DFT results

Formula; Symmetry; System; lab value; Theory; Remark; Result
orthorhombic Sc2PtCuAl4; Amm2; -; -; DFT-PBEsol; -; θ_D^el 450.2 K
tetragonal AuGa2AlAs4; I-42m; -; -; r2SCAN+SOC; -; formation energy from the elements -0.2 eV per atom
orthorhombic Ir6Zn3ZrAl2; Immm; (100) biaxial strain, ε = +1.5%; -; DFT (r2SCAN); -; "longest Zr bond length in the first coordination shell 3.101 Å; ε_⊥ (normal to the (100) plane) -1.228 %"
monoclinic ScInF4; C2/c; -; -; PET-MAD-S 1.6 (machine-learned potential); without LO-TO splitting; top zone-centre optical mode 564 1/cm
T2-MgAl2C2; P-3m1; -; -; hybrid DFT (HSE06); -; theoretical energy gap 2.5 eV
rhombohedral FrPtF6; R-3m; +2% (0001) biaxial strain, out-of-plane dimension fixed; -; DFT (r2SCAN); -; wavenumber of the lowest-lying optical phonon at the Brillouin zone centre (negative if imaginary) 39.55 1/cm
hexagonal CSi3; P-6m2; (0001) biaxial strain, ε = +0.75%; -; hybrid DFT (HSE06); -; wavenumber of the lowest-lying optical phonon at the Brillouin zone centre (negative if imaginary) 86.00 1/cm
tetragonal tantalum diboride; I41/amd; -; TaB2 (P6/mmm): shear modulus 228 GPa (powder), Young's modulus 550 GPa; MACE-MPA-0 (machine-learned potential); -; "Hill shear modulus 254.7 GPa; E_VRH 607.1 GPa; c11 580.0 GPa; c12 200.5 GPa; c13 179.1 GPa; c33 679.7 GPa"
orthorhombic ordered Sn0.125Ge0.625Si0.25; Pmm2; -; -; r2SCAN-L; -; theoretical energy gap 0.2 eV
rhombohedral Hg7S2Te5; R3m; -; -; DFT-PBEsol; -; "c44 11.77 GPa; Poisson's ratio (Voigt–Reuss–Hill average) 0.363; aggregate compressional wave velocity V_P 2.823 km/s; aggregate shear-wave velocity V_S 1.310 km/s; θ_D^el 138.7 K"
orthorhombic Rh2GeSb; Pmc21; -; -; HISS+SOC; -; theoretical energy gap 0.0 eV
hexagonal zirconium nickel tin; P63mc; at the lattice parameters of ZrPdSn; -; hybrid DFT (HSE06); -; mean density of states in a window of roughly ±0.2 eV centred on E_F 0.163 states/eV per atom
orthorhombic MgZn2Ge3; Cmmm; -; -; DFT-PBEsol; -; mean density of states in a window of roughly ±0.2 eV centred on E_F 0.367 states/eV per atom
HfNb3Si2C6; P3m1; -; -; MACE-MPA-0 (machine-learned potential); -; "Hill shear modulus 40.72 GPa; E_VRH 111.2 GPa; c11 219.1 GPa; c12 118.1 GPa; c13 103.4 GPa; c33 163.5 GPa"
tetragonal TaTiNb4Si4; P4/m; (001) biaxial strain, ε = -0.5%; -; SevenNet-0 (machine-learned potential); without LO-TO splitting; top zone-centre optical mode 402 1/cm
ZrVAs; Fmmm; -; -; r2SCAN+D3(BJ)-ATM; -; V/N 16 Å³ per atom
tetragonal Ba2CuAgN; P4/mmm; -; -; DFT (r2SCAN); -; formation energy from the elements -0.3 eV per atom
monoclinic nickel tungstate; P2/c; (001) biaxial strain, ε = -2%; -; DFT-PBEsol; not the ground state; wavenumber of the lowest-lying optical phonon at the Brillouin zone centre (negative if imaginary) 98.87 1/cm
CdPbS2; P4/mmm; -; -; DFT (r2SCAN); -; formation energy from the elements -0.6 eV per atom
BiSb3Nb4O16; P1; -; -; hybrid DFT (HSE06); doubtful: the cell isn't fully relaxed; theoretical energy gap 3.6 eV
Ba2In2O5; P21/c; -; -; DFT (r2SCAN); without LO-TO splitting; top zone-centre optical mode 826 1/cm
tetragonal La3O4I; P4/mmm; -; -; SG4; -; bulk modulus B 57 GPa
rhombohedral HfSeH2; R-3m; -; -; optB88-vdW; -; wavenumber of the lowest-lying optical phonon at the Brillouin zone centre (negative if imaginary) 36.05 1/cm
tetragonal Ti2W; I4/mmm; (001) biaxial strain, ε = -1.5%; -; DFT-PBEsol; without LO-TO splitting; top zone-centre optical mode 272 1/cm
tetragonal LiCd2GaS4; I-42m; -; -; hybrid DFT (HSE06); -; formation energy from the elements -1.0 eV per atom
rhombohedral CsSbTe2; R3m; -; -; DFT (r2SCAN); doubtful; directionally averaged hole effective mass (harmonic mean) 1.422 m_0
tetragonal Au5Cu4; I4/mmm; -; -; EAM (force field); "doubtful: it relaxed to a cell whose proportions differ from the given one's by over 8%; without LO-TO splitting"; top zone-centre optical mode 170 1/cm
RuRh; P4/nmm; -; -; DFT-PBEsol; -; ρ(300 K) 8 uOhm cm
cubic MoCd4; Im-3m; at the lattice parameters of MoIn4; -; TM; -; "mean density of states in a window of roughly ±0.2 eV centred on E_F 0.734 states/eV per atom; electron spin polarization in an energy window around E_F -40.71 %; largest on-site spin moment 1.639 μB"
monoclinic Na2LiTaO4; Cm; -; -; DFT (r2SCAN); -; static relative permittivity 58
monoclinic AlScO3; P21/m; -; -; DFT (r2SCAN); without LO-TO splitting; top zone-centre optical mode 859 1/cm
tetragonal AlGaSe5; I-4; -; -; DFT-PBEsol; -; bulk modulus B 26 GPa